DFT results

Compound & Space group & Case & observed & Theory & Result \\
\hline
Na2Cu(SO4)2·2H2O & P21/c & - & - & r²SCAN+U & electrons per atom (filled shells, Cu 3d) 9.2; band centre from the valence band top (filled shells, Cu 3d) -3.20 eV; electrons per atom (filled shells, H 1s) 0.4; band centre from the valence band top (filled shells, H 1s) -7.50 eV; electrons per atom (filled shells, S 3p) 1.2; band centre from the valence band top (filled shells, S 3p) -6.03 eV \\
orthorhombic Sr$_{2}$Pd$_{5}$Ga$_{5}$ & Pmmm & - & - & DFT (r2SCAN) & resistivity times mean free path along worst axis 20.3 ×10⁻¹⁶ Ω m² \\
monoclinic BiSb$_{3}$Te$_{6}$ & Cm & - & BiSb3Te6 (alloy, R-3m): band gap = 0.17 eV (FTIR absorption edge) & GW (G₀W₀@r²SCAN) & calculated least direct gap 0.54 eV; quasiparticle weight at valence top 0.75; quasiparticle weight at conduction bottom 0.76 \\
rhombohedral Fe$_{2}$Co$_{4}$AlSi & R$\bar{3}$m & - & - & DFT (r2SCAN) & unscreened plasma energy of free electrons 5.54 eV; least unscreened plasma energy over polarisations 5.16 eV; lowest plasmon 1.27 eV; width of clear window above plasmon 0.00 eV; sunlight absorbed by an opaque piece 41 %; daylight through a 10 nm film 11 % \\
orthorhombic RbSH·H$_{2}$O & Cmc2$_{1}$ & - & - & r²SCAN + spin-orbit coupling & r2SCAN gap with the coupling 4.26 eV \\
tetragonal Mg$_{2}$Pd$_{3}$Cu & P4/mmm & - & - & DFT (r2SCAN) & interband ε2 (0.5 eV) 66; interband ε2 (0.75 eV) 50; interband ε2 (1 eV) 30; interband ε2 (1.25 eV) 22; interband ε2 (1.5 eV) 19; interband ε2 (2 eV) 13 \\
tetragonal BaMgCuAs$_{2}$ & I$\bar{4}$m2 & - & - & DFT (r2SCAN) & resistivity times mean free path along worst axis 23.7 ×10⁻¹⁶ Ω m² \\
hexagonal CsCuCl$_{3}$ & P6$_{1}$22 & - & - & r²SCAN+U+rVV10 & mean spins with what they induce (Cu) 1 μB \\
monoclinic Ba$_{2}$ZrSe$_{4}$ & P2$_{1}$/m & - & - & r²SCAN+rVV10 & mean Bader basin volume (Ba) 28.4 Å³; mean Bader basin volume (Zr) 15.5 Å³; mean Bader basin volume (Se) 40.0 Å³ \\
rhombohedral GdCrF$_{6}$ & R$\bar{3}$ & Mössbauer signal from 155Gd nuclei & - & DFT (r2SCAN) & isomer shift against a source in SmPd3 (Gd) 0.60 mm/s; quadrupole coupling (Gd) -0.95 mm/s; field gradient Vzz (Gd) -2.17 ×10²¹ V/m²; field gradient's asymmetry (Gd) 0.00 \\
BaZnBi3 & Pmn21 & - & - & r²SCAN+rVV10 & interband ε2 (0.5 eV) 55; interband ε2 (0.75 eV) 47; interband ε2 (1 eV) 38; interband ε2 (1.25 eV) 28; interband ε2 (1.5 eV) 26; interband ε2 (2 eV) 17 \\
orthorhombic Ba$_{4}$SrMo$_{3}$O$_{12}$ & Immm & - & - & r²SCAN+U & electron mass (along b) 0.78 m_e; electron mass (along a) 0.82 m_e; electron mass (along c) 4.4 m_e \\
trigonal Sc$_{4}$Sn$_{2}$CN & P$\bar{3}$m1 & - & - & DFT (r2SCAN) & shear modulus 74.3 GPa; Young's modulus 181 GPa; Poisson ratio 0.22; density 5.24 g/cm³; hydrostatic bulk modulus 108 GPa; universal anisotropy index 0.03 \\
orthorhombic Fe$_{2}$OCl$_{2}$ & Fddd & - & - & r²SCAN+U shifted to the HSE06 gap & onset of direct absorption at 1 per μm 3.88 eV; calculated onset above band gap 0.36 eV; onset of direct absorption at 10 per μm 4.49 eV; direct absorption at 589 nm 0.00 per μm; efficiency of an ideal solar cell 0.5 μm thick by direct absorption 0.4 % \\
monoclinic Sr$_{3}$TeO$_{6}$ & P2$_{1}$/c & - & - & DFT (r2SCAN) & calculated least direct gap 4.24 eV; calculated band gap with spin-orbit coupling 4.08 eV \\
triclinic C$_{8}$H$_{8}$NO$_{9}$Pr & P$\bar{1}$ & - & - & r²SCAN+rVV10 & energy of formation -1.05 eV/atom \\